Simulation summary

Q: What does LDA give for rock-salt SnTe (remark: doubtful: it includes the strain energy of another functional's geometry)?
A: The formation energy is -0.2 eV/atom.
Experimentally, it has a formation enthalpy of -60.7 kJ/mol (298 K).

Q: What does r2SCAN give for a neutral Sn-on-Zr antisite in Ba2ZrSnO6 (Fm-3m) (40 atoms per supercell, pure elements as reference)?
A: The formation energy is 5.9 eV.

Task: estimate the PET-MAD-S 1.6+D3(BJ) (machine-learned potential) result for BiSbS2I2 (Pmc21).
Answer: shear modulus (Hill average) 11.22 GPa, Young's modulus (Hill average) 28.67 GPa and Poisson's ratio (Hill average) 0.277

Q: What does r2SCAN give for the (110) surface of BSbO4 (I41/amd) (6.7 Å film)?
A: The electron affinity is 6.4 eV.

Q: What does PBE give for a neutral Ti vacancy in TiPdGe (P31m) (27-atom cell, from the pure elements)?
A: The formation energy is 2.2 eV.

Q: What does r2SCAN give for Ge3Sn2SiN8 (Pm) (remark: doubtful)?
A: The hole mass (harmonic mean over directions) is 4.418 m_e.

Task: estimate the LDA result for InGaAlN3 (Cm).
Answer: calculated widest gap near the Fermi level 1.247 eV and calculated gap between filled and empty levels 1.247 eV

Q: What does PBEsol give for a freestanding sheet of HfSeTe (P3m1) (N = 3 layers)?
A: The density of states within about 0.2 eV of the Fermi level is 0.188 states/eV per atom.

Task: estimate the PBE+D3(BJ) result for Ge3Si3N8 (P31c) (remark: doubtful: it includes the strain energy of another functional's geometry).
Answer: formation energy -0.6 eV/atom

Task: estimate the PET-OMat-S (machine-learned potential) result for Cu substituting for Zn in Mg2ZnO3 (P-3m1) (1 in 6).
Answer: substitution energy 2.1 eV

Q: What does PBE+D3(BJ) give for Ge3SiC (Cm) (remark: doubtful: it includes the strain energy of another functional's geometry)?
A: The energy of mixing from Ge3Si2 and Ge3C2 in the Cm structure is -1.625 meV/atom.

Task: estimate the vdW-DF-C09 result for the (001) surface plane of MnP-type NiSi (Pnma) (8.4 Å thick).
Answer: density of states within about 0.2 eV of the Fermi level 0.469 states/eV per atom

Task: estimate the PBEsol+U result for Ba2GaVO6 (Fm-3m) (remark: doubtful).
Answer: hole mass (harmonic mean over directions) 1.276 m_e

Task: estimate the PBE result for the (0001) surface plane of trigonal Te (P3121) (17.9 Å thick).
Answer: work function 5.0 eV
In experiments on Te (P3121), the work function is 4.95 eV.

Task: estimate the MACE-MPA-0 (machine-learned potential) result for Pd4Ni2Si3 (Amm2).
Answer: shear modulus (Hill average) 57.66 GPa and Young's modulus (Hill average) 155.3 GPa

Task: estimate the r2SCAN result for a neutral S-on-Sb antisite in costibite CoSbS (Pmn21) (24-atom cell, from the pure elements) (remark: doubtful: it includes the strain energy of another functional's geometry).
Answer: formation energy 0.1 eV

Task: estimate the LDA result for a freestanding sheet of MoSeTe (P3m1) (1-layer-thick film) (remark: doubtful: it includes the strain energy of another functional's geometry).
Answer: formation energy -0.4 eV/atom

Q: What does HSE06@PBE give for a neutral Se vacancy (site 2 of 4) in W3MoS4Se4 (P3m1) (36-atom simulation cell) (remark: doubtful)?
A: The calculated widest gap near the Fermi level is 0.799 eV.

Q: What does LDA give for the (010) surface plane of Cd2HgSeTe2 (Imm2) (4.6 Å thick)?
A: The calculated smallest direct gap is 1.689 eV.

Q: What does PBEsol give for Zr2TaWC4 (P-1)?
A: The density of states within about 0.4 eV of the Fermi level is 0.313 states/eV per atom.

Task: estimate the LDA result for B1 TaC (remark: doubtful: it includes the strain energy of another functional's geometry).
Answer: formation energy -0.7 eV/atom
In experiments on it, the formation enthalpy is -143.1 kJ/mol (cubic, 298 K).

Q: What does PBE give for MoOS (Cmmm)?
A: The volume is 14 Å³/atom.

Task: estimate the PBEsol result for the (11-20) surface of In2Ga2AlAs5 (R3m) (4.1 Å film).
Answer: mean distance to the nearest neighbour 2.458 Å, distance between the film's outermost nuclei 2.887 Å and shortest distance between two atoms 2.394 Å

Task: estimate the vdW-DF2 result for Ca2ZnCdO4 (P-42m) (remark: doubtful: the cell and its end members may not have kept one structure).
Answer: energy of mixing from ZnCd3O4 and Ca3ZnO4 in the P-43m structure -24.47 meV/atom